DFT results

intermetallic Sr₃PdIn₃ (C2/m, monoclinic) by r²SCAN => V/N 31 Å³/atom
intermetallic La₃Ir₄Ga₇ (C2/m, monoclinic) by r²SCAN => V/N 19 Å³/atom
Cs₂Pm₂US₆ (cesium promethium uranium sulfide) (C2/m, monoclinic) by r2SCAN+rVV10 => V/N 32 Å³/atom
intermetallic Zr₄Ru₃Cu (Pmmm, orthorhombic) by r²SCAN => V/N 17 Å³/atom
iron phosphate (P6₄22, hexagonal) by r2SCAN+U => V/N 16 Å³/atom; vs lab value: FePO4 (P3121): volume = 13.66 Å³/atom (293 K, diffraction)
ThCoC₂ (thorium cobalt carbide) (Amm2, orthorhombic) by r²SCAN => V/N 13 Å³/atom
intermetallic La₂Ag₄Ga₃Al (P-4m2, tetragonal) by r²SCAN => V/N 21 Å³/atom
C₁₀H₁₆O₅ (P-1, triclinic) by r2SCAN+rVV10 => V/N 8 Å³/atom